DFT results

When Pb3HfSnO7 (space group I4mm, tetragonal) is calculated with rSCAN, the computed smallest direct gap is 2.436 eV. When LaAlO3 (space group Imma, orthorhombic) (ε_biax = -3% in the (001) plane) is calculated with r2SCAN+rVV10, the mean electron effective mass is 0.64 electron masses. We ran r2SCAN on In2GaAlN4 (space group Fmm2, orthorhombic) and found that its volume is 13.1 Å³ per atom. When PbSi3Ge4 (space group Amm2) (+2.25% shear strain between [001] and [010]) is calculated with PBE, the mean distance to the nearest neighbour is 2.460 Å, the shortest distance from Si to its first shell of neighbours is 2.390 Å and the longest distance from Si to its first shell of neighbours is 2.557 Å. When PdAuSn8 (space group C222) is calculated with WC, the volume is 24.7 Å³ per atom. We ran PBEsol on Ga2AlInO6 (space group R3) and found that its formation energy is -2.11 eV per atom. We ran PET-OMAD-S (machine-learned potential) on C49 HfGe2 (ε_biax = +0.5% in the (001) plane) and found that its volume is 17.5 Å³ per atom. Experiment gives unstrained HfGe2 (Cmcm) a volume of 18.03 Å³/atom (diffraction). We ran PBEsol on GeSiO4 (space group P-6m2, hexagonal) (P = 2 GPa) and found that its volume is 19.1 Å³ per atom.